DFT results

According to PBEsol, trigonal CsNaGeF6 (P312) has an elastic constant C33 of 30.90 GPa, an elastic constant C44 of 11.55 GPa, a Poisson's ratio (Hill average) of 0.331, a longitudinal speed of sound in a polycrystal of 3.241 km/s, a transverse speed of sound in a polycrystal of 1.629 km/s and an elastic Debye temperature of 204.3 K. At the PBEsol level, trigonal Ca2CdO3 (P-3m1) shows an elastic constant C33 of 201.9 GPa, an elastic constant C44 of 58.35 GPa, a Poisson's ratio (Hill average) of 0.283, a longitudinal speed of sound in a polycrystal of 6.466 km/s, a transverse speed of sound in a polycrystal of 3.557 km/s and an elastic Debye temperature of 497.4 K. At the r2SCAN level, rhombohedral InGaAl5P7 (R3m) shows an elastic constant C33 of 173.5 GPa, an elastic constant C44 of 42.85 GPa, a Poisson's ratio (Hill average) of 0.261, a Vickers hardness (empirical estimate) of 7.394 GPa, a longitudinal speed of sound in a polycrystal of 7.109 km/s and a transverse speed of sound in a polycrystal of 4.041 km/s. At the rVV10 level, rhombohedral TiSnTaS6 (R3) shows an elastic constant C33 of 39.31 GPa, an elastic constant C44 of 10.56 GPa and a Poisson's ratio (Hill average) of 0.245. According to r2SCAN, tetragonal ZrPd5In (P4/mmm) has an elastic constant C33 of 180.3 GPa, an elastic constant C44 of 75.41 GPa, a Poisson's ratio (Hill average) of 0.328, a longitudinal speed of sound in a polycrystal of 4.671 km/s, a transverse speed of sound in a polycrystal of 2.361 km/s and an elastic Debye temperature of 304.3 K. According to r2SCAN, trigonal HfMoSi2C4 (P3m1) has an elastic constant C33 of 371.0 GPa, an elastic constant C44 of 22.74 GPa and a Poisson's ratio (Hill average) of 0.363. At the PBEsol level, rhombohedral Sc2AlCo3 (R-3m) shows an elastic constant C33 of 230.6 GPa, an elastic constant C44 of 43.24 GPa, a Poisson's ratio (Hill average) of 0.328, a longitudinal speed of sound in a polycrystal of 6.205 km/s, a transverse speed of sound in a polycrystal of 3.139 km/s and an elastic Debye temperature of 437.6 K. At the PBEsol level, Mo3Pt5 (P4/mmm) shows an elastic constant C33 of 464.6 GPa, an elastic constant C44 of 134.6 GPa, a Poisson's ratio (Hill average) of 0.294, a longitudinal speed of sound in a polycrystal of 5.199 km/s, a transverse speed of sound in a polycrystal of 2.807 km/s and an elastic Debye temperature of 378.8 K. According to r2SCAN, rhombohedral InAlO3 (R3c) has an elastic constant C33 of 266.5 GPa, an elastic constant C44 of 100.1 GPa, a Poisson's ratio (Hill average) of 0.259, a longitudinal speed of sound in a polycrystal of 7.370 km/s, a transverse speed of sound in a polycrystal of 4.204 km/s and an elastic Debye temperature of 641.8 K. According to r2SCAN, tetragonal Li3NbO8 (I-42m) has an elastic constant C33 of 80.79 GPa, an elastic constant C44 of 17.36 GPa, a Poisson's ratio (Hill average) of 0.270, a longitudinal speed of sound in a polycrystal of 5.529 km/s, a transverse speed of sound in a polycrystal of 3.104 km/s and an elastic Debye temperature of 469.3 K. At the N12 level, tetragonal BaZrSe3 (I4/mcm) shows an elastic constant C33 of 126.0 GPa, an elastic constant C44 of 17.61 GPa, a Poisson's ratio (Hill average) of 0.312, a longitudinal speed of sound in a polycrystal of 4.154 km/s, a transverse speed of sound in a polycrystal of 2.169 km/s and an elastic Debye temperature of 239.5 K. At the r2SCAN level, Ga3AlNAs3 (P3m1) shows an elastic constant C33 of 185.0 GPa, an elastic constant C44 of 38.22 GPa, a Poisson's ratio (Hill average) of 0.316, a Vickers hardness (empirical estimate) of 5.257 GPa, a longitudinal speed of sound in a polycrystal of 5.108 km/s and a transverse speed of sound in a polycrystal of 2.649 km/s. According to PBEsol, tetragonal RuTi4Al5 (P4/mmm) has an elastic constant C33 of 158.0 GPa, an elastic constant C44 of 116.9 GPa, a Poisson's ratio (Hill average) of 0.258, a longitudinal speed of sound in a polycrystal of 7.013 km/s, a transverse speed of sound in a polycrystal of 4.005 km/s and an elastic Debye temperature of 532.5 K. At the r2SCAN level, trigonal Cd2HgS3 (P3m1) shows an elastic constant C33 of 92.16 GPa, an elastic constant C44 of 13.95 GPa, a Poisson's ratio (Hill average) of 0.376, a longitudinal speed of sound in a polycrystal of 3.807 km/s, a transverse speed of sound in a polycrystal of 1.697 km/s and an elastic Debye temperature of 193.2 K. At the r2SCAN level, trigonal ScCu3P2 (P-3m1) shows an elastic constant C33 of 147.2 GPa, an elastic constant C44 of 37.91 GPa, a Poisson's ratio (Hill average) of 0.376, a longitudinal speed of sound in a polycrystal of 5.375 km/s, a transverse speed of sound in a polycrystal of 2.400 km/s and an elastic Debye temperature of 335.4 K. According to WC, tetragonal Sr2RhZnN (P4/mmm) has an elastic constant C33 of 304.3 GPa, an elastic constant C44 of 34.63 GPa, a Poisson's ratio (Hill average) of 0.286, a longitudinal speed of sound in a polycrystal of 4.926 km/s, a transverse speed of sound in a polycrystal of 2.699 km/s and an elastic Debye temperature of 324.7 K. Experiment gives CO2 (Pa-3) a Poisson's ratio of 0.26 (80 K), a longitudinal speed of sound of 2.9 km/s (80 K, sound velocity measurement by Yamashita and Kato) and a transverse speed of sound of 1.65 km/s (80 K, sound velocity measurement by Yamashita and Kato). Experiment gives CO2 (solid, Pa-3) a Debye temperature of 140 K (calorimetric, from low-temperature heat capacity). At the LDA level, CO2 phase V shows an elastic constant C33 of 321.9 GPa, an elastic constant C44 of 181.5 GPa, a Poisson's ratio (Hill average) of 0.180, a longitudinal speed of sound in a polycrystal of 10.08 km/s, a transverse speed of sound in a polycrystal of 6.292 km/s and an elastic Debye temperature of 1061 K. At the rVV10 level, trigonal NbW3Se7Te (P3m1) shows an elastic constant C33 of 56.26 GPa, an elastic constant C44 of 12.60 GPa and a Poisson's ratio (Hill average) of 0.272. According to r2SCAN, tetragonal La2Ni2SnSiC2 (P4mm) has an elastic constant C33 of 186.6 GPa, an elastic constant C44 of 44.29 GPa, a Poisson's ratio (Hill average) of 0.312, a longitudinal speed of sound in a polycrystal of 5.196 km/s, a transverse speed of sound in a polycrystal of 2.716 km/s and an elastic Debye temperature of 347.4 K. According to vdW-DF-cx, SiGeO4 (I-4) has an elastic constant C33 of 66.97 GPa, an elastic constant C44 of 25.24 GPa, a Poisson's ratio (Hill average) of 0.257, a longitudinal speed of sound in a polycrystal of 4.507 km/s, a transverse speed of sound in a polycrystal of 2.578 km/s and an elastic Debye temperature of 351.9 K. According to vdW-DF3-opt2, tetragonal BaScSiF (P4/nmm) has an elastic constant C33 of 49.74 GPa, an elastic constant C44 of 23.97 GPa, a Poisson's ratio (Hill average) of 0.272, a longitudinal speed of sound in a polycrystal of 4.457 km/s, a transverse speed of sound in a polycrystal of 2.496 km/s and an elastic Debye temperature of 284.2 K. At the r2SCAN level, rhombohedral Sc2BiSbO6 (R3) shows an elastic constant C33 of 72.80 GPa, an elastic constant C44 of 29.84 GPa, a Poisson's ratio (Hill average) of 0.144, a longitudinal speed of sound in a polycrystal of 4.012 km/s, a transverse speed of sound in a polycrystal of 2.587 km/s and an elastic Debye temperature of 346.6 K. At the HISS level, hexagonal In2PbC (P6_3/mmc) shows an elastic constant C33 of 106.9 GPa, an elastic constant C44 of 22.63 GPa, a Poisson's ratio (Hill average) of 0.296, a longitudinal speed of sound in a polycrystal of 3.552 km/s, a transverse speed of sound in a polycrystal of 1.911 km/s and an elastic Debye temperature of 232.6 K. At the PBEsol level, trigonal InAl5As4Bi2 (P3m1) shows an elastic constant C33 of 101.3 GPa, an elastic constant C44 of 17.01 GPa, a Poisson's ratio (Hill average) of 0.334, a longitudinal speed of sound in a polycrystal of 4.071 km/s, a transverse speed of sound in a polycrystal of 2.033 km/s and an elastic Debye temperature of 227.9 K. According to HSE06, tetragonal AgAl2S4 (P-42m) has an elastic constant C33 of 56.64 GPa, an elastic constant C44 of 17.77 GPa and a Poisson's ratio (Hill average) of 0.349. At the r2SCAN level, trigonal CsPtO6I (P312) shows an elastic constant C33 of 61.05 GPa, an elastic constant C44 of 12.68 GPa, a Poisson's ratio (Hill average) of 0.317, a longitudinal speed of sound in a polycrystal of 3.991 km/s, a transverse speed of sound in a polycrystal of 2.064 km/s and an elastic Debye temperature of 263.6 K. According to BLYP, tetragonal CsLiOsO4 (I-4) has an elastic constant C33 of 30.20 GPa, an elastic constant C44 of 4.77 GPa, a Poisson's ratio (Hill average) of 0.299, a longitudinal speed of sound in a polycrystal of 2.450 km/s, a transverse speed of sound in a polycrystal of 1.311 km/s and an elastic Debye temperature of 152.6 K. At the PBEsol level, tetragonal Y2As (P4/nmm) shows an elastic constant C33 of 180.8 GPa, an elastic constant C44 of 46.30 GPa, a Poisson's ratio (Hill average) of 0.229, a longitudinal speed of sound in a polycrystal of 4.872 km/s, a transverse speed of sound in a polycrystal of 2.887 km/s and an elastic Debye temperature of 330.7 K. At the HISS level, tetragonal LaSc2ZnN (P4/mmm) shows an elastic constant C33 of 195.6 GPa, an elastic constant C44 of 53.68 GPa, a Poisson's ratio (Hill average) of 0.239, a longitudinal speed of sound in a polycrystal of 5.786 km/s, a transverse speed of sound in a polycrystal of 3.388 km/s and an elastic Debye temperature of 410.5 K. According to r2SCAN+D3(BJ), trigonal TiWS3Se (P3m1) (at the lattice parameters of NbWS3Se) has an elastic constant C33 of 47.35 GPa, an elastic constant C44 of 9.86 GPa and a Poisson's ratio (Hill average) of 0.250. According to HSE06, tetragonal Ba2BiH (P4/nmm) has an elastic constant C33 of 74.18 GPa, an elastic constant C44 of 16.10 GPa, a Poisson's ratio (Hill average) of 0.216, a longitudinal speed of sound in a polycrystal of 3.068 km/s, a transverse speed of sound in a polycrystal of 1.846 km/s and an elastic Debye temperature of 189.2 K. At the r2SCAN level, MgCd3Zn2Te6 (P3m1) shows an elastic constant C33 of 81.16 GPa, an elastic constant C44 of 13.17 GPa, a Poisson's ratio (Hill average) of 0.331, a longitudinal speed of sound in a polycrystal of 3.447 km/s, a transverse speed of sound in a polycrystal of 1.732 km/s and an elastic Debye temperature of 181.1 K.